Simulation summary

According to r²SCAN, orthorhombic Na2PdH3 (space group Immm, No. 71) has a net moment of 0.0 μB/atom. According to r2SCAN+rVV10, tetragonal LiAgBr2 (space group I-42d, No. 122) has a volume of 27 Å³/atom. According to r²SCAN, orthorhombic TlCuZrS3 (space group Cmcm, No. 63) has a holes' distance to the next band at their edge of 0.28 eV, an electrons' least distance to the next band, among the states near their edge of 0.00 eV, a holes' least distance to the next band, among the states near their edge of 0.17 eV and a mean mass of the heavier carrier of 0.84 mₑ. According to r²SCAN, HfBi2 (space group I4/mcm) has an energy of formation of -0.2 eV/atom. At the r²SCAN level, Li6BaAl2 (space group P-3m1) shows a volume of 24 Å³/atom. At the r2SCAN+rVV10 level, NaTaO3 (space group R3c) shows a density of 7.14 g/cm³ and a cohesive energy of 6.54 eV/atom. Experimentally, NaTaO3 (Pnma) has a density of 7.127 g/cm³ (single crystal). At the HSE06 level, monoclinic NaSbTe2 (space group Cc, No. 9) shows a theoretical band gap of 0.8 eV. Experimentally, NaSbTe2 (alloy, Fm-3m) has a band gap of 0.47 eV. At the HSE06+D3 level, orthorhombic SbAsO3 (space group Pbca, No. 61) shows a theoretical band gap of 3.5 eV. According to r²SCAN, K3Ba3AsP2 (space group P-62m) has an energy of formation of -0.9 eV/atom. According to r²SCAN, triclinic Ag3HgAsO4 (space group P1, No. 1) has an energy of formation of -0.7 eV/atom. At the r2SCAN+rVV10 level, rhombohedral K3Au3BiSb (space group R3m, No. 160) shows a volume of 30 Å³/atom. At the r²SCAN level, orthorhombic MoAl3 (space group Immm, No. 71) shows a density of 4.91 g/cm³, an energy above competing phases of 44 meV/atom, a cohesive energy of 4.41 eV/atom and a states at Fermi level of 0.33 per eV per atom. According to r²SCAN, Li3MgNpO6 (space group C2) has a density of 5.44 g/cm³, an energy above competing phases of 62 meV/atom and a cohesive energy of 5.09 eV/atom. At the r²SCAN level, KCu2Si (space group R-3m) shows a phonon-limited resistivity at 300 K along the best direction of 11.86 μΩ cm, a ratio of the highest to the lowest resistivity by direction of 42.06, a phonon-limited resistivity at 77 K by Ziman's formula in r2SCAN of 3.35 μΩ cm, a rise of the phonon-limited resistivity with temperature at 300 K in r2SCAN of 0.36 % per K, a Drude lifetime of the electrons at 300 K in r2SCAN of 9.8 fs and a plasma energy in r2SCAN of 5.34 eV. According to phonons alone in PBEsol, at 300 K, cubic thorium hexaboride (space group Pm-3m, No. 221) has a mean free path of electrons at 300 K of 17.6 nm. According to r²SCAN, tetragonal AgBe2InTe4 (space group I-4, No. 82) has a volume of 28 Å³/atom. According to r²SCAN, NaBiTi2O6 (space group P1) has an energy of formation of -2.6 eV/atom. At the vdW-DF3-opt2 level, monoclinic ZrTe2Se (space group P21/m, No. 11) shows an energy of formation of -0.8 eV/atom. At the r²SCAN level, tetragonal AcSbO4 (space group I41/a, No. 88) shows a density of 7.37 g/cm³, an energy above competing phases of 67 meV/atom and a cohesive energy of 5.43 eV/atom. According to r2SCAN+U, Ni3CoO6 (space group R3) has a theoretical band gap of 0.0 eV. At the linear response in r2SCAN level, tetragonal DyAu2Al2 (space group P4/nmm, No. 129) shows an electron-phonon coupling λ of 0.47. At the r2SCAN+D4 level, monoclinic YTeCl (space group P21/m, No. 11) shows a net moment of 0.0 μB/atom. According to r2SCAN's bands fitted to HSE06's (with spin-orbit coupling), hexagonal Cs2Ni3S4 (space group P63/mmc, No. 194) (temperature: 600, bands: hse06, doping: 21) has a band gap of the bands used, in HSE06 with spin-orbit coupling, negative for an overlap of 2.39 eV. According to HSE06, Ca8Sb4H2O (space group I4/mmm) has a theoretical least direct gap of 1.52 eV.